Calculated properties

Calculations on Al₂Ga₃N₆Sc [No. 157] with GW (G0W0 from PBE) yield a computed E_gap of 3.94 eV.
With PET-MAD-S 1.6 (machine-learned potential), we obtain for Ta3Ga2 [P4/mbm] a ΔE_f of -0.35 eV atom⁻¹.
Calculations on ordered Hf₀.₅Zr₀.₅SiO₄ [No. 119] (pressure: 12 GPa) with PBEsol yield a lattice parameter along the a axis of 6.480 Å, a cell parameter along the c axis of 5.902 Å, a crystallographic density D_x of 6.082 g/cm^3, a mean distance to the closest neighbouring atom of 1.688 Å, a shortest O nearest-neighbour distance of 1.611 Å and a maximum first-shell bond length around oxygen of 1.611 Å.
With LAK, we obtain for C3Si [P3m1] a computed E_gap of 2.16 eV.
With GW (G0W0 from PBEsol), we obtain for ordered Si₀.₆₂₅Ge₀.₃₇₅ [No. 215] (uniaxial ε_[110] = -2.25%, ε_⊥ = 0) a computed E_gap of 0.66 eV.
Calculations on RbSn2As3O12 [R-3] with MACE-MPA-0 (machine-learned potential) yield a bulk modulus B_0 of 48 GPa.
Calculations on Hf₂O₈VW [No. 12] with PBEsol yield a density of states within about 0.4 eV of the Fermi energy of 0.448 states/eV per atom, a near-E_F spin polarization of 61.38 % and a maximum site-projected spin moment of 2.109 μB.
With PET-OMat-S (machine-learned potential), we obtain for ordered W₀.₅Mo₀.₅Co₃ [No. 187] (pressure: 10 GPa) an average volume per atom of 11.1 Å^3/atom.
Calculations on Co5Ge2Si3 [C2/m] (-0.75% biaxial strain in the (001) plane) with PBEsol yield a density of states within about 0.2 eV of the Fermi energy of 0.582 states/eV per atom, a near-E_F spin polarization of -4.75 %, a maximum site-projected spin moment of 0.545 μB, an E(ε) − E(0) of 0.741 meV atom⁻¹ and a direction-averaged in-plane stress σ_ip (positive for tension) of -1.182 GPa.
With r²SCAN, we obtain for a freestanding sheet of ordered In₀.₅Ga₀.₅Se a hole conductivity effective mass (directional harmonic mean) of 3.398 m₀.
Calculations on Al5BN6 [R3] (-1.2% uniaxial strain along [0001]) with PET-MAD-S 1.6+D3(BJ) (machine-learned potential) yield an E(ε) − E(0) of 1.363 meV atom⁻¹ and an applied uniaxial stress (σ > 0 for tension) of -3.773 GPa.
Calculations on ordered Ta₀.₅Nb₀.₅As [No. 166] with WC yield a computed E_gap of 0.00 eV.
Calculations on Al₅Co₂ [No. 194] (biaxial ε_∥ = +3%, (0001) plane) with EAM (force field) yield an average volume per atom of 13.9 Å^3/atom. In experiments on unstrained Al5Co2 (P63/mmc), the volume is 13.67 Å³/atom (diffraction).
With MACE-MPA-0 (machine-learned potential), we obtain for Nb₃Sc [No. 10] an average volume per atom of 19.0 Å^3/atom.
With LDA, we obtain for O₇Ta₂Zn₂ [No. 227] a hole conductivity effective mass (directional harmonic mean) of 1.208 m₀.
Calculations on rock salt strontium monoselenide [No. 225] with HSE06@PBE yield a computed lowest direct bandgap of 3.725 eV. As measured, it has a smallest direct gap of 4.47 eV (NaCl structure, 2 K, at X).
With PBE+D3(BJ), we obtain for sodium bisulfide (NaSH) [No. 160] a ΔE_f of -0.79 eV atom⁻¹. As measured, NaSH (R-3m) has a formation enthalpy of -56.5 kcal/mol (298 K).
With PBEsol, we obtain for VWN2 [Imm2] (+2% biaxial strain in the (010) plane, other dimensions held) a computed E_gap of 0.00 eV.
With SCAN, we obtain for IrPdNi2Si4 [Pm] (-1% biaxial strain in the (010) plane) a density of states within about 0.2 eV of the Fermi energy of 0.262 states/eV per atom.
Calculations on Al₅CuNi₃Ru [No. 99] with r²SCAN yield a lattice parameter along the a axis of 2.947 Å, a cell parameter along the c axis of 14.18 Å, a crystallographic density D_x of 6.412 g/cm^3, a mean distance to the closest neighbouring atom of 2.509 Å, a shortest Al nearest-neighbour distance of 2.486 Å and a maximum first-shell bond length around aluminum of 3.019 Å.
With PBEsol, we obtain for RuTa [No. 166] a ΔE_f of 0.01 eV atom⁻¹.
Calculations on As₄Ga₃In₃Sb₂ [No. 8] with PBE yield a computed E_gap of 0.00 eV.
Calculations on ordered InP₀.₇₅As₀.₂₅ [No. 121] with GFN1-xTB (tight binding) (remark: without LO-TO splitting) yield a highest phonon wavenumber at q = 0 (without LO–TO splitting) of 342 cm⁻¹.
With LDA, we obtain for TiMo7 [C2/m] a lattice parameter along the a axis of 5.396 Å, a cell length b of 8.799 Å, a cell parameter along the c axis of 5.372 Å, a crystallographic density D_x of 9.937 g/cm^3, a mean distance to the closest neighbouring atom of 2.677 Å and an angle between the a and c axes of the conventional cell of 109.5 deg.